Simulation summary

stannite-type Cu$_2$HgGeS$_4$, +2% (001) biaxial strain by r2SCAN → lattice strain perpendicular to the (001) planes -2.689 %
LiBiV4O12 [P-1], at 7.5 GPa by LAK → volume 11.3 A^3/atom
rhombohedral graphite (C) [R$\bar{3}$m, No. 166], initial symmetry R$\bar{3}$m, configuration 1 by LDA → shear modulus (VRH average) 118.0 GPa, Young's modulus (Voigt–Reuss–Hill average) 284.2 GPa, ΔE (vs. P63/mmc phase) 0.18 meV/atom, Poisson's ratio from the Hill-averaged bulk and shear moduli 0.205; vs lab value: C (diamond, Fd-3m): shear modulus 532.6 GPa (single crystal, GHz-ultrasonic interferometry), Young's modulus 1200 GPa (approximate value), Poisson's ratio 0.07 (298 K)
orthorhombic As1 B1 [Fmm2, No. 42] by GFN1-xTB (tight binding) → volume 17.6 A^3/atom; vs lab value: As1 B1 (F-43m): volume 13.63 Å³/atom (diffraction)